DFT results

At the HSE06 level, rutile IrO$_2$ shows a DOS near E$_F$ (about ±0.4 eV) of 0.371 states/eV per atom. At the LDA level, neutral hydrogen in an interstitial position in β-BiF$_3$ (32 atoms per supercell) (remark: doubtful) shows a M$_{tot}$ per cell of 0.000 μB and a largest local spin magnetic moment μ$_{spin}$ of 0.000 μB. At the r2SCAN level, the (110) surface plane of InSc$_2$YN$_4$ in #74 (9.2 Å thick film) shows a calculated smallest valence-to-conduction band gap at the same k-point of 1.601 eV. According to PBEsol, Pd$_3$Se in #63 has a DOS near E$_F$ (about ±0.4 eV) of 0.619 states/eV per atom. At the r2SCAN level, a neutral antimony-on-germanium antisite in Hf$_2$GeSb in #194 (32-site supercell, all Δμ = 0 relative to the elemental phases) shows an E$_f$ of 0.60 eV. According to vdW-DF2, the (10$\bar{1}$0) surface plane of Cu$_4$Sc$_3$Si$_2$ in #189 (16.4 Å thick film) has an electron work function of 3.84 eV. According to HSE06, a neutral gold monovacancy (next to 6 Ag and 6 Au) in Ag$_2$Au$_3$ in #83 (30 atoms per supercell) has a DOS near E$_F$ (about ±0.4 eV) of 0.228 states/eV per atom. According to rVV10, SnCd$_2$Br$_6$ in #12 (remark: doubtful) has a m$_h$* (harmonic average over directions) of 1.177 m_0. According to HSE12, the (100) surface plane of Cu$_8$Si in #139 (3.8 Å thick film) has a calculated band gap of 0.00 eV. At the HSE06 level, the (11$\bar{2}$0) surface plane of Rh$_2$BaSb in #166 (4.5 Å thick film) shows a DOS near E$_F$ (about ±0.2 eV) of 0.637 states/eV per atom. At the rVV10 level, a neutral copper monovacancy (11-fold site) in Cu$_2$Te in #12 (24 atoms per supercell) shows a DOS near E$_F$ (about ±0.4 eV) of 0.306 states/eV per atom. At the LDA level, the (001) surface plane of Al$_2$MnGe in #63 (15.7 Å thick film) shows a magnetization M of 0.01 μ_B/atom. According to HSE06, the (100) surface plane of Ir$_2$SrGe$_2$ in #139 (6.3 Å thick film) (remark: doubtful: it includes the strain energy of another functional's geometry) has a surface energy per unit area of 1.50 J/m2. At the PBEsol level, the (001) surface plane of TaO$_2$ in #14 (7.6 Å thick film) shows a surface energy per unit area of 1.29 J/m2. At the HSE06 level, a slab cut parallel to the (010) plane of NiRuMo (~8 Å thick, indexed on the ordered crystal's axes, outermost Ni replaced by Cu) shows an electron work function of 4.71 eV. At the r2SCAN level, the (110) surface of ScZrRuIn in P4mm (4.5 Å film) (remark: doubtful) shows an electron work function of 3.93 eV. At the LC-ωPBE level, a scandium substitutional on barium in ZrHfSrBaO$_6$ in #4 (1/4 substitution) (remark: doubtful) shows a calculated largest energy gap near the Fermi level of 5.690 eV and a calculated occupied-unoccupied gap of 5.690 eV. According to HSE06, a rhodium substitutional on zinc in wurtzite-derived ZnSiN$_2$ (1/8 substitution) (remark: doubtful: it includes the strain energy of another functional's geometry) has a ΔE$_{sub}$ of 2.98 eV. At the SG4 level, a germanium substitutional on silicon in NiHf$_6$Si$_2$ in #189 (1/6 substitution) (remark: doubtful: it includes the strain energy of another functional's geometry) shows a ΔE$_{sub}$ of 0.10 eV. At the DD-RSH-CAM level, Zn6S4SeTe in Cm shows a calculated largest energy gap near the Fermi level of 2.462 eV and a calculated occupied-unoccupied gap of 2.462 eV. According to HSE06, Al$_2$Na$_2$SSe$_3$ in #5 has a calculated largest energy gap near the Fermi level of 3.866 eV and a calculated occupied-unoccupied gap of 3.866 eV. According to MACE-MPA-0 (machine-learned potential), ZrCrTa2C4 in No. 12 has a cell volume per atom of 11.0 Å³/atom. Experiment gives WCaO4 (I41/a) a volume of 13.03 Å³/atom (diffraction). According to HSE06, WCaO$_4$ in #13 has a cell volume per atom of 12.9 Å³/atom. According to PBEsol0, Au$_2$CaGeS$_2$Se$_2$ in #5 has a calculated band gap of 2.86 eV. According to BLYP, the (10$\bar{1}$1) surface plane of AgPd$_2$Y$_4$ in #166 (4.2 Å thick film) has a DOS near E$_F$ (about ±0.2 eV) of 1.030 states/eV per atom. According to optB88-vdW, a lead substitutional on tantalum in Mo$_6$Ta in #148 (1/5 substitution) (remark: doubtful: it includes the strain energy of another functional's geometry) has a ΔE$_{sub}$ of 3.46 eV. At the MS0 level, tantalum on a lattice site in hcp Ag in #194 (1/36 substitution) (remark: doubtful: it includes the strain energy of another functional's geometry) shows a ΔE$_{sub}$ of 1.92 eV. At the MN12-SX level, MgNa$_2$H$_4$S$_2$O$_8$ in #2 shows a calculated largest energy gap near the Fermi level of 5.967 eV and a calculated occupied-unoccupied gap of 5.967 eV. At the r²SCAN+rVV10 level, ZnSnSeTe in #8 shows a unit cell dimension a of 12.10 Å, a length of lattice vector b of 4.196 Å and a lattice parameter c of 4.441 Å. According to PBEsol, a neutral aluminum-on-titanium antisite in AlMoTi$_2$ in #123 (32-site supercell, all Δμ = 0 relative to the elemental phases) has an E$_f$ of 0.48 eV. According to r2SCAN, Si substituting for Ga (site 4 of 9) in Ir2Ga9 in Pc (1 in 36) has a DOS near E$_F$ (about ±0.4 eV) of 0.206 states/eV per atom. At the r2SCAN level, the (100) surface of AuAg2 in Immm (8.5 Å film) (remark: doubtful) shows an electron work function of 4.36 eV.